{"formula": "γ-MnS", "sg": "P63mc", "xc": "GGA-PBEsol", "remark": "not the ground state", "volume [Å³ per atom]": 21.2, "expt.": "MnS (F-43m): volume 21.95 Å³/atom (diffraction)"}